Computed values

With DFT-r2SCAN, we obtain for Fe2Co2Cu5Au3 (Cm) (-1.5% biaxial strain in the (001) plane) a density of states N(E) averaged over approximately EF ± 0.4 eV of 0.527 states/eV per atom, a spin polarisation in the vicinity of the Fermi level of -48.55 %, a maximum local spin moment of 3.152 μB, an energy relative to the unstrained structure of 1.994 meV atom⁻¹ and an average in-plane stress (σxx + σyy)/2 (tensile > 0) of -1.663 GPa.
With MS-PBEl, we obtain for triclinic copper tungstate (No. 2) a density of states N(E) averaged over approximately EF ± 0.4 eV of 0.348 states/eV per atom.
With rVV10, we obtain for NbPt3S3Se5 (No. 156) (+2.25% uniaxial strain along [0001], other dimensions held) a density of states N(E) averaged over approximately EF ± 0.4 eV of 0.346 states/eV per atom, an energy relative to the unstrained structure of 1.126 meV atom⁻¹ and a tension-positive uniaxial stress of 0.717 GPa.
With DFT-PBEsol, we obtain for Co3Fe7Ni3Pd (No. 99) a density of states N(E) averaged over approximately EF ± 0.4 eV of 0.993 states/eV per atom, a spin polarisation in the vicinity of the Fermi level of -44.77 % and a maximum local spin moment of 2.770 μB.
In the lab, CrN (orthorhombic antiferromagnetic, Pnma) shows an ordered moment of 2.36 μB (for Cr, neutron diffraction). With DFT-r2SCAN, we obtain for CrN (I4/mmm) a density of states N(E) averaged over approximately EF ± 0.4 eV of 0.141 states/eV per atom and a maximum local spin moment of 2.656 μB.
Calculations on AlC3Hf4 (No. 194) with DFT-PBEsol yield a density of states N(E) averaged over approximately EF ± 0.4 eV of 0.227 states/eV per atom.
Calculations on NbS8Ta2Ti (No. 10) (+1.8% shear strain between [100] and [001]) with HSE06+D3(BJ) yield a density of states N(E) averaged over approximately EF ± 0.4 eV of 0.347 states/eV per atom, an energy relative to the unstrained structure of 0.556 meV atom⁻¹ and a shear stress component of 0.537 GPa.
Calculations on AlGe3MoV (No. 8) with TASK yield a density of states N(E) averaged over approximately EF ± 0.4 eV of 0.444 states/eV per atom.
Calculations on Ir4Mg2Si4Sr (No. 121) (at 7.5 GPa) with DFT-r2SCAN yield a density of states N(E) averaged over approximately EF ± 0.4 eV of 0.358 states/eV per atom.
With r2SCAN+rVV10, we obtain for Mo2NbTe8Ti (No. 25) a density of states N(E) averaged over approximately EF ± 0.4 eV of 0.588 states/eV per atom.
With rev-vdW-DF2, we obtain for SSe5Sn5Te4 (No. 156) (-2% biaxial strain in the (0001) plane) a density of states N(E) averaged over approximately EF ± 0.4 eV of 0.403 states/eV per atom, an energy relative to the unstrained structure of 5.911 meV atom⁻¹ and an average in-plane stress (σxx + σyy)/2 (tensile > 0) of -1.649 GPa.
Calculations on AuLaZn (No. 62) (on the lattice of CaAuZn) with r2SCAN+SOC yield a density of states N(E) averaged over approximately EF ± 0.4 eV of 0.594 states/eV per atom.
Calculations on Nb10W (No. 12) with DFT-r2SCAN yield a density of states N(E) averaged over approximately EF ± 0.4 eV of 1.257 states/eV per atom.
Calculations on Se10Sn3V2 (No. 164) with DFT-r2SCAN yield a density of states N(E) averaged over approximately EF ± 0.4 eV of 0.371 states/eV per atom, a spin polarisation in the vicinity of the Fermi level of 70.69 % and a maximum local spin moment of 1.560 μB.
Calculations on AlPt2 (No. 62) (+1.5% biaxial strain in the (100) plane) with r2SCAN+rVV10 yield a density of states N(E) averaged over approximately EF ± 0.4 eV of 0.355 states/eV per atom.
Calculations on CoMnTi6 (No. 47) with DFT-PBEsol yield a density of states N(E) averaged over approximately EF ± 0.4 eV of 1.242 states/eV per atom and an energy difference ΔE with respect to the I4/mmm ordered configuration of -5.756 meV atom⁻¹.
With rev-vdW-DF2, we obtain for TiAg (P4/mmm) a density of states N(E) averaged over approximately EF ± 0.4 eV of 1.243 states/eV per atom.
With optPBE-vdW, we obtain for LiNbIrAl (P-43m) a density of states N(E) averaged over approximately EF ± 0.4 eV of 0.402 states/eV per atom and an energy difference ΔE with respect to the F-43m ordered configuration of 306.8 meV atom⁻¹.
With DFT-HSE06, we obtain for Ag8In3Sn (R3m) (on the lattice of Cu8In3Sn) a density of states N(E) averaged over approximately EF ± 0.4 eV of 0.183 states/eV per atom.
Calculations on GeSiTa4V6 (No. 164) with WC yield a density of states N(E) averaged over approximately EF ± 0.4 eV of 1.077 states/eV per atom.
With WC, we obtain for platinum(II,IV) oxide (No. 223) (-1.5% uniaxial strain along [001]) (remark: doubtful) a density of states N(E) averaged over approximately EF ± 0.4 eV of 0.679 states/eV per atom.
Calculations on Mg8Pt4Pd2LiZn (P2/m) with DFT (LDA) yield a density of states N(E) averaged over approximately EF ± 0.4 eV of 0.323 states/eV per atom.
Calculations on CdRu4Y6Zn (No. 123) (-1.5% uniaxial strain along [001]) with optPBE-vdW yield a density of states N(E) averaged over approximately EF ± 0.4 eV of 0.642 states/eV per atom.
Calculations on GaInMo2O8 (No. 44) (at 5 GPa) with DFT-r2SCAN yield a density of states N(E) averaged over approximately EF ± 0.4 eV of 0.235 states/eV per atom, a spin polarisation in the vicinity of the Fermi level of 79.06 % and a maximum local spin moment of 1.222 μB.